Compound  Space group  Case  Method  V/N [Å³ per atom]  lab value
ordered In0.25Ga0.25Al0.5N  Cm  -1% biaxial strain in the (001) plane  SevenNet-0 (machine-learned potential)  12.1  -
In2Ga2PSb3  Amm2  +0.8% biaxial strain in the (001) plane  DFT (PBE)  31.3  -
Cd2Sn2Se3S  I4/mmm  at 1 GPa  PET-OMAD-S (machine-learned potential)  23.2  -
ZnO  -  +1.5% biaxial strain in the (0001) plane  DFT (PBE)  12.6  unstrained ZnO (P63mc): volume 11.90 Å³/atom (293 K, diffraction)
C15 ZrV2  -  +0.5% biaxial strain in the (110) plane  SCAN  16.3  unstrained ZrV2 (Fd-3m): volume 17.01 Å³/atom (diffraction)
TiPtZn2  Fm-3m  -  DFT (PBEsol)  14.0  -
SrZrO3  Amm2  -  SevenNet-l3i5+D3(BJ) (machine-learned potential)  14.6  SrZrO3 (Pnma): volume 13.79 Å³/atom (diffraction)
ordered Ga0.75Al0.25P  Amm2  +1% biaxial strain in the (001) plane  DFT (PBE)  21.1  -
SrBiSbO6  P312  -  PET-OMat-S (machine-learned potential)  15.9  -
51R-SiC  -  +0.5% biaxial strain in the (0001) plane  EDIP (force field)  10.5  unstrained SiC (51-layer polytype, R3m): volume 10.34 Å³/atom (diffraction)
Sc2InN3  C2/c  -  SevenNet-0 (machine-learned potential)  12.0  -
AlNbO4  P-4m2  -  SevenNet-l3i5 (machine-learned potential)  10.2  -
CrVO3  R32  -1% biaxial strain in the (0001) plane  DFT (PBE)  9.8  -
ZnSnN2  P-6m2  -  rev-vdW-DF2  15.1  -
LaSc  P4/mmm  +1% biaxial strain in the (001) plane  DFT-LDA  27.6  -
Ce2CoAgIn  Pmc21  -2% biaxial strain in the (100) plane  DFT (PBE)  22.5  -